Simulation summary

In experiments on CdTe (F-43m) at ambient pressure, the volume is 34.01 Å³/atom (diffraction). zinc-blende CdTe (at 2 gigapascals) was studied in SevenNet-0 (machine-learned potential), where its atomic volume equals 34.6 Å3/atom.